Simulation summary

We ran PET-OMAD-S (machine-learned potential) on tetragonal intermetallic LaScMo$_{10}$ (I4/mmm) and found that its cell volume per atom is 16.6 Å³ per atom.
We ran SCAN on cubic intermetallic RbSrMg$_4$ (F-43m) and found that its cell volume per atom is 33.5 Å³ per atom.
When triclinic RbGaF$_3$ (rubidium gallium fluoride) (P-1) is calculated with vdW-DF2, the cell volume per atom is 20.0 Å³ per atom.
We ran r2SCAN on HfTaW (Imma) and found that its cell volume per atom is 19.0 Å³ per atom.
We ran r²SCAN+rVV10 on Mn3Co4Pb (I4/mmm) and found that its cell volume per atom is 12.6 Å³ per atom.
We ran r2SCAN on trigonal ordered Cd$_{0.5}$Zn$_{0.5}$Te (P3m1) and found that its cell volume per atom is 31.8 Å³ per atom.
We ran SevenNet-0 (machine-learned potential) on ZrTiP₂O (C2/m) and found that its cell volume per atom is 16.9 Å³ per atom.
When SrNb2S6 (C2/m) is calculated with r2SCAN, the cell volume per atom is 25.8 Å³ per atom.
We ran HSE03+SOC on trigonal TiV$_3$C$_2$P$_2$ (P3m1) and found that its cell volume per atom is 11.1 Å³ per atom.
We ran r²SCAN+SOC on SrIn2P2 (R-3m) and found that its cell volume per atom is 26.4 Å³ per atom. As measured, SrIn2P2 (P63/mmc) has a volume of 25.86 Å³/atom (90 K, diffraction).
We ran MS-PBEl on tetragonal Hf$_2$TiVN (hafnium titanium vanadium nitride) (P4/mmm) and found that its cell volume per atom is 15.8 Å³ per atom.
When cubic intermetallic IrLiIn$_2$ (Fm-3m) is calculated with TPSS, the cell volume per atom is 17.1 Å³ per atom. In the lab, it shows a volume of 16.88 Å³/atom (diffraction).
When orthorhombic Sr$_2$Fe$_3$O$_5$ (strontium iron oxide) (Cmmm) is calculated with PET-OMat-S (machine-learned potential), the cell volume per atom is 14.5 Å³ per atom.
We ran HSE06 on tetragonal Ba$_2$Cu$_2$CoO$_2$Se$_2$ (I4/mmm) and found that its cell volume per atom is 18.6 Å³ per atom.
We ran HSE06 on orthorhombic intermetallic Au$_2$AgAl (Immm) and found that its cell volume per atom is 16.9 Å³ per atom.
We ran vdW-DF2 on BaZnAuGa2 (Imm2) and found that its cell volume per atom is 26.2 Å³ per atom.